DFT results

GaAl2P2As (P3m1) (+2.25% biaxial strain in the (0001) plane) was studied in GLLB-SC, where its theoretical lowest direct band-gap energy E_dir equals 2.138 eV. B₄PAs₂Sb (Pmm2) (+1% (100) biaxial strain) was studied in r2SCAN, where its E_strained − E_unstrained equals 3.005 meV/atom and its average in-plane normal stress (+ tensile, − compressive) equals 3.426 GPa. GaSbO3 (R3m) was studied in HSE06, where its theoretical E_gap equals 4.09 eV. Sc₄Sb₃Se (Pmm2) was studied in LDA, where its cell volume per atom equals 23.2 Å3/atom. Li₃PS₃ (R3m) was studied in HSE06, where its enthalpy of formation equals -0.99 eV/atom. Within PBEsol, Pb₄Se₂STe (Cm) is found to have a cell volume per atom of 28.9 Å3/atom. PdAgN2 (P63/mmc) was studied in HSE06 (remark: without LO-TO splitting), where its highest-frequency Γ mode without LO–TO splitting equals 696 1/cm. TiMoSi₂C₄ (P3m1) (external pressure of 4 GPa) was studied in vdW-DF2, where its cell volume per atom equals 12.1 Å3/atom. La₂GaGe (Fm3̄m) was studied in HSE06 (remark: doubtful: the cell is unstable against strain in DFT), where its elastic stiffness c11 equals 41.68 GPa, its elastic stiffness c12 equals 65.33 GPa and its elastic stiffness c44 equals 13.89 GPa. Within SCAN, MoSe₃ (P6₃22) (remark: doubtful: the cell's symmetry or starting geometry may have kept it from a lower structure) is found to have a N(E) within ~0.2 eV of E_F of 0.649 states/eV per atom. BaInSb (P3m1) was studied in r2SCAN, where its enthalpy of formation equals -0.85 eV/atom. Na8SeO3 (Pm-3m) was studied in PET-OMAD-S (machine-learned potential), where its cell volume per atom equals 17.0 Å3/atom. Within PBEsol+DMFT, VMnIrNi (Pmmm) (ε_[100] = +1%, uniaxial) is found to have a theoretical E_gap of 0.00 eV. Within r2SCAN, ZnSiN₂ (R3m) is found to have a density of 4.824 g/cc, a mean distance to the closest neighbouring atom of 1.774 Å, a unit cell dimension a of 3.053 Å, a length of lattice vector c of 15.54 Å and an average of the 4 shortest interatomic distances from the Si site of 1.816 Å. wurtzite GaN (P63mc) (+2.4% uniaxial strain along [1-100]) was studied in GFN1-xTB (tight binding), where its cell volume per atom equals 13.1 Å3/atom. Experimentally, unstrained GaN (P63mc) has a volume of 11.52 Å³/atom (diffraction). In2Al5As4Sb3 (R3m) was studied in MACE-MPA-0 (machine-learned potential), where its lowest q = 0 optical phonon frequency ν_opt (minus sign if imaginary) equals 24.22 1/cm.